Task: estimate the PW91 result for a (110)-oriented cubic W surface (space group Im-3m) (t_film = 11.2 Å).
Answer: density of states within about 0.2 eV of the Fermi level 0.672 states/eV per atom

Task: estimate the PBE+D3 result for the Ba_Rb defect in tetragonal RbKBrI (space group P4/mmm) (12.5% Ba-doped) (remark: doubtful).
Answer: net spin moment of the cell 0.000 μB and largest spin moment on one atom 0.000 μB

Q: What does GGA-PBE give for the V_Li^0 defect in rhombohedral LiNbF6 (space group R-3) (supercell size: 32 atoms)?
A: The net spin moment of the cell is 1 μB and the largest spin moment on one atom is 0.087 μB.

Task: estimate the GGA-PBE result for a (100)-oriented delta-TaNi3 surface (t_film = 10.6 Å).
Answer: surface energy 2.21 J/m²

Task: estimate the GGA-PBE result for orthorhombic Ti2CSi (space group Pmn21).
Answer: lattice constant a 2.982 Å, lattice constant b 6.823 Å, lattice constant c 4.865 Å, density 4.559 g/cm³, mean distance to the nearest neighbour 2.186 Å and shortest distance between two atoms 2.175 Å

Q: What does PBE+D3(BJ) give for an ultrathin sheet of β-MoTe2 (1L nanosheet)?
A: The energy of formation is -0.12 eV per atom.

Q: What does PBE0 give for monoclinic Y2LaScSi4O14 (space group C2) (remark: doubtful: it includes the strain energy of another functional's geometry)?
A: The energy of mixing from YScSi2O7 and YLaSi2O7 in the C2 structure is 21.10 meV/atom.

Task: estimate the PBE+D3(BJ) result for a neutral Al vacancy (site 1 of 4) in Al2SeS (space group R3m) (32-atom cell, from the pure elements).
Answer: defect formation energy 2.52 eV

Task: estimate the r²SCAN result for a (11-20)-oriented rhombohedral PbCdTe2 surface (space group R-3m) (t_film = 4.4 Å).
Answer: ionization potential 5.06 eV

Q: What does GGA-PBEsol give for the Ga_Si defect (3-fold site) in trigonal GeSi2C3 (space group P3m1) (1 out of 8)?
A: The computed widest gap near the Fermi level is 0.523 eV and the computed gap between filled and empty levels is 0.000 eV.

Task: estimate the GGA-PBE result for a (001)-oriented monoclinic LuTaO4 surface (space group P2/c) (t_film = 5.2 Å).
Answer: electron affinity 3.44 eV

Q: What does r²SCAN give for the As_Si defect in tetragonal LaCu2Si2 (space group I4/mmm) (1 out of 10)?
A: The lattice constant a is 4.159 Å, the lattice constant c is 9.913 Å, the mean distance from the doped site to its 5 nearest neighbours is 2.552 Å and the change in volume per atom is 0.709 %.

Task: estimate the GLLB-SC result for Mg3SnGe2Si2N8 (space group P1).
Answer: computed band gap 3.19 eV

Task: estimate the PBE+D3(BJ) result for Cd4TeSe3 (space group P-43m).
Answer: shear modulus (Hill average) 12.87 GPa, Young's modulus (Hill average) 35.34 GPa, energy of mixing from CdTe and CdSe in the F-43m structure 10.06 meV/atom, Poisson's ratio (Hill average) 0.373, longitudinal speed of sound in a polycrystal 3.385 km/s and transverse speed of sound in a polycrystal 1.523 km/s

Task: estimate the PET-MAD-S 1.6 (machine-learned potential) result for YPdGe (space group F-43m).
Answer: energy of formation -0.85 eV per atom

Q: What does GGA-PBEsol give for Ge substituting for Si (site 2 of 2) in alpha-Si3N4 (space group P31c) (1 in 12) (remark: doubtful: it includes the strain energy of another functional's geometry)?
A: The substitution energy is 2.51 eV.

Task: estimate the GGA-PBEsol result for the P_Ge defect (10-fold site) in rhombohedral MgAu2TiGe2 (space group R3m) (1 out of 8).
Answer: substitution energy 0.67 eV

Task: estimate the PBE+rVV10L result for a (001)-oriented orthorhombic SrRuO3 surface (space group Pnma) (t_film = 5.5 Å).
Answer: work function 4.26 eV
As measured, SrRuO3 (Pnma) has a work function of 5.3 eV.

Task: estimate the optB88-vdW result for orthorhombic HfZr2TiN4 (space group Pmm2).
Answer: density of states within about 0.4 eV of the Fermi level 0.379 states/eV per atom

Task: estimate the GGA-PBEsol result for a (11-20)-oriented trigonal InGa2As3 surface (space group P3m1) (t_film = 4.1 Å).
Answer: electron affinity 3.69 eV

Q: What does GGA-PBEsol give for cubic ordered Cs0.25Rb0.75F (space group Pm-3m)?
A: The bulk modulus is 28 GPa.

Task: estimate the PBE+D3(BJ) result for hexagonal WSSe (space group P-6m2).
Answer: computed widest gap near the Fermi level 0.836 eV and computed gap between filled and empty levels 0.836 eV
When WSSe (P3m1) is measured, the optical gap is 1.84 eV (film, 1 layer, photoluminescence band centre).

Q: What does r²SCAN give for the O_i^0 defect in 6H-LiBa3Ru2O9 (30-atom simulation cell, with respect to the elemental phases) (remark: not the ground state; doubtful: it includes the strain energy of another functional's geometry)?
A: The defect formation energy is 1.39 eV.

Q: What does GGA-PBEsol give for an ultrathin sheet of SnPt2S2TeSe3 (remark: doubtful)?
A: The ionization potential is 5.62 eV.